First-principles data

| formula | space group | case | functional | result | observed |
|---|---|---|---|---|---|
| Sn$_{4}$S$_{3}$Se$_{2}$Te$_{3}$ | Pm | uniaxial strain ε = -1.2% along [010] | PBE+D3(BJ) | lattice constant a 6.681 Å; lattice constant b 3.814 Å; lattice constant c 12.45 Å; density 5.818 g/cm³; mean distance to the nearest neighbour 2.733 Å; shortest distance from Te to its first shell of neighbours 2.900 Å | - |
| mercury tin selenide (Hg$_{2}$SnSe$_{4}$) | I$\bar{4}$ | - | DFT-LDA | lattice constant a 5.728 Å; lattice constant c 11.40 Å; density 7.417 g/cm³; mean distance to the nearest neighbour 2.583 Å; shortest distance from Se to its first shell of neighbours 2.554 Å; longest distance from Se to its first shell of neighbours 2.654 Å | a = 5.779 Å (thiogallate (defect chalcopyrite)), density = 7.03 g/cm³ (thiogallate (defect chalcopyrite), directly measured density) |
| Te$_{2}$V$_{2}$O$_{9}$ | Fdd2 | - | DFT (PBEsol) | lattice constant a 6.753 Å; lattice constant b 28.00 Å; lattice constant c 7.051 Å; density 4.993 g/cm³; mean distance to the nearest neighbour 1.786 Å; shortest distance from Te to its first shell of neighbours 1.895 Å | a = 6.794, b = 28.01, c = 7.218 Å (diffraction, on the paper's own axes) |
| ScAl$_{2}$B$_{5}$N$_{8}$ | Cm | - | DFT (r2SCAN) | lattice constant a 9.722 Å; lattice constant b 5.660 Å; lattice constant c 4.913 Å; density 3.477 g/cm³; mean distance to the nearest neighbour 1.655 Å; β of the conventional cell 110.6 ° | - |